DFT results

| Compound | Space group | System | expt. | Functional | Result |
|---|---|---|---|---|---|
| BaSrTi2O6 | I4mm | -2% biaxial strain in the (100) plane | - | PET-OMat-S (machine-learned potential) | strain-induced change in total energy 8.246 meV per atom; average in-plane stress (σxx + σyy)/2 (tensile > 0) -5.317 GPa |
| K2PbCdCl6 | P4/mmm | - | - | GGA-PBEsol | density ρ 3.215 g/cc; nearest-neighbor distance averaged over all atoms 2.817 angstrom; cell parameter a 5.444 angstrom; unit-cell parameter c 10.64 angstrom; average distance from the K site to its 12 nearest neighbors 3.829 angstrom |
| hexagonal La2Hg | #194 | on the lattice of La2In | - | GGA-PBEsol | DOS near EF (about ±0.2 eV) 1.474 states/eV per atom |
| PtFeNi6 | Fm-3m | +1.5% biaxial strain in the (001) plane, other dimensions held | - | GGA-PBEsol | net spin moment 0.86 μB/atom |
| tetragonal Ta6Mn4Al5 | #136 | - | - | GGA-PBE | max. atomic spin moment ms 2.000 μB |
| rutile HfO2 | - | - | HfO2 (monoclinic, P21/c): smallest direct gap 5.61 eV (powder, 300 K, diffuse reflectance) | GGA-PBEsol | theoretical direct gap Eg,dir 3.836 eV |
| monoclinic RuRh | #10 | +2.25% biaxial strain in the (010) plane | - | rev-vdW-DF2 | total DOS at the Fermi energy 1.188 states/eV per atom |
| tetragonal CsNaAu2 | #123 | - | - | PET-OMat-S (machine-learned potential) | bulk modulus B0 16 GPa |